DFT results

Al4PAs2Sb (Pmm2), +2.4% uniaxial strain along [100], other dimensions held by GGA-PBEsol (remark: doubtful) => εs 12
sodium lithium scandium selenide NaLiSc2Se4 (#123) by rev-vdW-DF2 => volume 21 Å³ per atom
aluminum indium gallium oxide AlInGa2O6 (#164) by MACE-MPA-0 (machine-learned potential) => elastic modulus C44 98.99 GPa, νH 0.322, speed of sound (longitudinal, polycrystalline) 6.892 km s⁻¹, vt (polycrystal) 3.535 km s⁻¹, Debye temperature from elastic wave velocities 529.6 K
Pb2CGe (#115) by PW91 => electronic DOS in a window of about ±0.2 eV centered on the Fermi energy 0.348 states/eV per atom, mean carrier speed at the Fermi energy 4.205 10⁵ m/s
thorium palladium hydride ThPd2H2 (#191), at the lattice parameters of ThNi2H2 by GGA-PBEsol (remark: without LO-TO splitting) => ω_max(Γ) 1636 1/cm
H2TaNbO6 (#148) by r²SCAN => enthalpy of formation -2.1 eV atom⁻¹
titanium niobium oxide TiNbO4 (#113) by GGA-PBEsol (remark: doubtful: it includes the strain energy of another functional's geometry) => enthalpy of formation -2.8 eV atom⁻¹
AuCu3-type ScIn3 (#221) by r²SCAN+rVV10 => K0 67 GPa
germanium selenide, two-dimensional crystal by GGA-PBEsol (remark: without LO-TO splitting) => ω_max(Γ) 285 1/cm
gallium aluminum nitride Ga2AlN3 (#156) by PET-OMat-S (machine-learned potential) => elastic modulus C44 97.88 GPa
anatase titanium dioxide by rigid-ion Morse (force field) => relative energy E_rel (reference: Pbca structure) 6.17 meV atom⁻¹
intermetallic LaMnZn2 (#123), collinear AFM, moments changing sign from one (110) plane to the next by GGA-PBEsol => D_calc 7.311 g/cc, mean distance to the closest neighbouring atom 2.772 Å
Mo2SSe3 (#164), (0001)-plane biaxial strain: +0.8% by PET-OMat-S+D3(BJ) (machine-learned potential) => strain energy 1.706 meV atom⁻¹, average in-plane normal stress (+ tensile, − compressive) 1.756 GPa
Ga7P4As2Sb (Cm) by SevenNet-l3i5 (machine-learned potential) => lowest Γ-point phonon frequency excluding acoustic modes (imaginary reported as negative) 56.81 1/cm
scheelite-type CaMoO4 (I41/a), -0.5% biaxial strain in the (001) plane by r²SCAN => unit-cell edge length a 5.200 Å, lattice constant c 11.43 Å, D_calc 4.300 g/cc, mean distance to the closest neighbouring atom 1.887 Å, minimum first-shell distance around O 1.776 Å, first-shell O bond distance (max.) 1.776 Å [experimental value: unstrained CaMoO4 (I41/a): a = 5.23, c = 11.44 Å; unstrained CaMoO4 (powellite, I41/a): density 4.23 g/cm³]
zirconium titanium selenide ZrTiSe4 (#10), (100)-plane biaxial strain: +0.75% by r²SCAN+D3(BJ) => volume 24 Å³ per atom [experimental value: unstrained ZrTiSe4 (P2/m): volume 23.13 Å³/atom (diffraction)]
gadolinium oxide (#206) by CHGNet 0.3.0 (machine-learned potential) => volume 16 Å³ per atom [experimental value: volume 15.70 Å³/atom (diffraction)]
strontium titanium hafnium oxide SrTi2HfO6 (#123) by r²SCAN => unit-cell edge length a 3.882 Å, lattice constant c 7.643 Å, D_calc 6.601 g/cc, mean distance to the closest neighbouring atom 2.062 Å
magnesium zinc oxide Mg2ZnO3 (#139) by DFT-LDA => calculated lowest direct band-gap energy E_dir 3.355 eV
gallium carbide Ga4C3 (#166) by AM05 (remark: doubtful: the gap is so narrow that the bands may be crossed or inverted) => calculated bandgap energy 0.1 eV
hafnium zirconium tin oxide Hf2Zr2SnO10 (#166) by MACE-MPA-0 (machine-learned potential) => volume 11 Å³ per atom
HfZrSiGeO8 (#119), +3.6% (001) biaxial strain, out-of-plane dimension fixed by PET-MAD-S 1.6 (machine-learned potential) => strain energy 38.04 meV atom⁻¹, average in-plane normal stress (+ tensile, − compressive) 13.48 GPa
ScB5N6 (P-6m2) by PBE+D3(BJ) => D_calc 2.409 g/cc, mean distance to the closest neighbouring atom 1.588 Å, unit-cell edge length a 2.750 Å, lattice constant c 19.27 Å, mean bond length between the Sc site and its 3 nearest neighbours 1.588 Å
CPb3 (P-4m2) by GGA-PBE => lowest Γ-point phonon frequency excluding acoustic modes (imaginary reported as negative) 26.39 1/cm